With r²SCAN, we obtain for Pd3AuSb8 (space group R-3) a unit-cell parameter a of 9.287 Å and a c of 11.39 Å.
With r²SCAN, we obtain for Mn substituting for Ti (next to 1 Rh and 12 Ti) in Ti5Rh (space group P4/mmm) (1 in 20) a unit-cell parameter a of 3.112 Å, a c of 9.827 Å, an average of the 13 shortest interatomic distances from the doping site of 2.790 Å and an atomic volume change ΔΩ/Ω0 of -2.878 %.
With GGA-PBEsol, we obtain for Ba2Ti2O5 (space group P4/mmm) a unit-cell parameter a of 3.953 Å, a c of 8.052 Å, a volumetric mass density of 5.944 g/cm³, an average nearest-neighbor distance of 2.146 Å and a mean nearest-neighbour (NN) distance of barium for a coordination number of 8 of 2.803 Å.
Calculations on As substituting for V in VCo3 (space group Pm-3m) (1 in 8) with r²SCAN yield a unit-cell parameter a of 3.479 Å, an average of the 12 shortest interatomic distances from the doping site of 2.478 Å and an atomic volume change ΔΩ/Ω0 of 0.254 %.
With r²SCAN, we obtain for an Ir atom occupying a Rh lattice site in Mg2RhAl3 (space group R-3m) (25% Ir doping) a unit-cell parameter a of 5.269 Å, a c of 12.45 Å, an average of the 6 shortest interatomic distances from the doping site of 2.578 Å and an atomic volume change ΔΩ/Ω0 of -0.075 %.
With r²SCAN, we obtain for an Al atom occupying a Ge lattice site (site 2 of 2) in Y8Ge5S (space group I-4) (sublattice concentration 1/10) a unit-cell parameter a of 8.761 Å, a c of 8.891 Å, an average of the 8 shortest interatomic distances from the doping site of 3.083 Å and an atomic volume change ΔΩ/Ω0 of 0.945 %.
With r²SCAN, we obtain for an Ag atom occupying a Cd lattice site in CdZn3O4 (space group Pmn21) (sublattice concentration 1/4) a unit-cell parameter a of 6.602 Å, a lattice parameter b of 5.770 Å, a c of 5.355 Å, an average of the 4 shortest interatomic distances from the doping site of 2.253 Å and an atomic volume change ΔΩ/Ω0 of -0.274 %.
Calculations on a Bi atom occupying a Pb lattice site in AgPb2ClBr4 (space group C2/m) (sublattice concentration 1/6) with r²SCAN yield a unit-cell parameter a of 13.62 Å, a lattice parameter b of 4.169 Å, a c of 9.872 Å, an average of the 8 shortest interatomic distances from the doping site of 3.346 Å and an atomic volume change ΔΩ/Ω0 of 7.888 %.
Calculations on Hf2Ta2C3 (space group P-1) with r²SCAN yield a unit-cell parameter a of 3.226 Å, a lattice parameter b of 5.486 Å and a c of 5.643 Å.
Calculations on Au substituting for Be (site 1 of 3) in Be3Zn3SeTe5 (space group P3m1) (1 in 9) with r²SCAN yield a unit-cell parameter a of 4.110 Å, a c of 20.51 Å, an average of the 4 shortest interatomic distances from the doping site of 2.676 Å and an atomic volume change ΔΩ/Ω0 of 1.343 %.
Calculations on a C atom occupying a N lattice site in Ga2NAs (space group R3m) (sublattice concentration 1/7) with r²SCAN yield a unit-cell parameter a of 3.566 Å, a c of 18.18 Å, an average of the 4 shortest interatomic distances from the doping site of 2.055 Å and an atomic volume change ΔΩ/Ω0 of -0.592 %.
Calculations on an O atom occupying a N lattice site (next to 4 Hf and 2 Zr) in HfZr3TiN5 (space group I4mm) (sublattice concentration 1/25) with r²SCAN yield a unit-cell parameter a of 3.196 Å, a c of 22.60 Å, an average of the 6 shortest interatomic distances from the doping site of 2.357 Å and an atomic volume change ΔΩ/Ω0 of 0.105 %.
With r²SCAN, we obtain for Nb2CN (space group P63/mmc) a unit-cell parameter a of 3.123 Å and a c of 10.62 Å.
Calculations on Mo2Ru3Si3Ge2 (space group P2/m) with r²SCAN yield a unit-cell parameter a of 6.752 Å, a lattice parameter b of 2.934 Å and a c of 6.792 Å.
With r²SCAN, we obtain for Ti4CO (space group I41md) a unit-cell parameter a of 7.035 Å, a c of 6.111 Å, a volumetric mass density of 4.821 g/cm³, an average nearest-neighbor distance of 2.076 Å and a closest atom–atom distance of 2.063 Å.
Calculations on a B atom occupying an Al lattice site (next to 1 N) in In3Al2N4As (space group Cm) (sublattice concentration 1/6) with r²SCAN yield a unit-cell parameter a of 6.059 Å, a lattice parameter b of 3.499 Å, a c of 14.47 Å, a d_avg (doped site to nearest atom) of 1.535 Å and an atomic volume change ΔΩ/Ω0 of -2.927 %.
Calculations on Ta3Nb3AsP5 (space group P1) with GGA-PBEsol yield a unit-cell parameter a of 3.331 Å, a lattice parameter b of 3.342 Å and a c of 17.15 Å.
Calculations on an Al atom occupying a Sn lattice site (site 1 of 2) in Mn2FeSn3 (space group Cmmm) (sublattice concentration 1/18) with r²SCAN yield a unit-cell parameter a of 5.481 Å, a lattice parameter b of 9.247 Å, a c of 4.561 Å, an average of the 6 shortest interatomic distances from the doping site of 2.650 Å and an atomic volume change ΔΩ/Ω0 of -1.017 %.
With GGA-PBEsol, we obtain for Pd4AgZn5 (space group P4/mmm) a unit-cell parameter a of 2.870 Å and a c of 17.05 Å.
With r²SCAN, we obtain for La3PSe2 (space group C2/m) a unit-cell parameter a of 7.444 Å, a lattice parameter b of 12.90 Å, a c of 7.498 Å, a volumetric mass density of 5.922 g/cm³, an average nearest-neighbor distance of 2.994 Å and an angle between the a and c axes of the conventional cell of 109.3 °.
Calculations on Y8CoIn3 (space group P63mc) with r²SCAN yield a unit-cell parameter a of 10.35 Å and a c of 7.091 Å. Measurements on it find a = 10.368, c = 7.007 Å (X-ray powder diffraction).
Calculations on Ti5Ir6Zn (space group C2/m) with r²SCAN yield a unit-cell parameter a of 7.979 Å, a lattice parameter b of 12.42 Å and a c of 4.148 Å.
Calculations on a Pd atom occupying an Al lattice site in Al6Ge5 (space group R-3c) (sublattice concentration 1/24) with r²SCAN yield a unit-cell parameter a of 11.45 Å, a c of 11.62 Å, an average of the 5 shortest interatomic distances from the doping site of 2.624 Å and an atomic volume change ΔΩ/Ω0 of -0.620 %.
With r²SCAN, we obtain for FeIrRhPd (space group P4mm) a unit-cell parameter a of 2.733 Å and a c of 7.438 Å.